compound	symmetry	case	method	formation energy [eV/atom]	experiment
scheelite ThGeO₄	-	-	r2SCAN	-3.01	-
Zr₂TaC₃	I4/mmm	-	PBEsol	-0.85	-
(N₃S₄)(NO₃)	P2₁/c	-	r2SCAN+rVV10	0.14	-
Ba₂Ag₃In₂	Cmcm	-	r2SCAN	-0.36	-
Na₂Zr₄(NO₄)(PO₄)₅	C2	ISPIN = 1	HSE06	-2.58	-
Ba4Nb3O10	I4/mmm	-	r2SCAN	-3.08	-
MgAg₄In	C2/m	-	r2SCAN	-0.11	-
B2 IrAl	Pm3̄m	-	r2SCAN+rVV10	-1.02	formation enthalpy -185.5 kJ/mol (powder, direct synthesis calorimetry)
Sc₄SeS₃	Cmmm	-	LDA	-2.02	-
pilsenite (Bi₄Te₃)	R3̄m	-	r2SCAN+rVV10	-0.20	-
FeSc₇W₁₂O₄₈	P1	-	r2SCAN	-2.70	-
LaSbOTe₂	P4/nmm	-	optB86b-vdW	-1.58	-
ZnAs₂	I4₁22	-	r2SCAN+rVV10	-0.14	ZnAs2 (P21/c): formation enthalpy -41.8 kJ/mol (single crystal, 298.15 K)
Ca2ZnAsN	P4/mmm	-	r2SCAN	-0.96	-
Rh₂Zn₂B	Cmcm	-	r2SCAN	-0.45	-
SrPbCl₂F₂	P4mm	-	HSEsol	-2.67	-
Sc₄ZrN₅	Immm	-	LDA	-2.31	-
Tb₅GeTe₅	C2/m	-	r2SCAN	-1.61	-
BaAl₄	I4/mmm	-	r2SCAN	-0.28	formation enthalpy -0.243 eV/atom (298 K)
LiAgGa2Te4	I-4	-	HSE06	-0.58	-
CuHg₂InSe₄	I4̄2m	-	r2SCAN+rVV10	-0.39	-
BaW₃₁	Fm3̄m	-	r2SCAN	0.24	-
Ag₁₆BiAl₇B₈O₃₂	I4̄	-	HSE06	-1.65	-
LaPdAs	P6₃/mmc	-	r2SCAN	-1.40	-
CuGeAsSe	R3m	-	HSE06+D3	-0.18	-
stannite-type CuZn₂InSe₄	-	-	r2SCANh	-0.76	-
Sc₅Co	C2/m	-	r2SCAN	-0.06	-
TbVO4	I41/amd	-	r2SCAN	-3.32	-
Dy₅Zn₃	P4/mmm	-	r2SCAN	-0.29	-
Sc3Ga	P63/mmc	-	PBEsol	-0.36	-
Ti₂VO₅	C2/c	-	r2SCAN	-3.11	-
Hf3Ru4In	Im-3m	-	r2SCAN	-0.71	-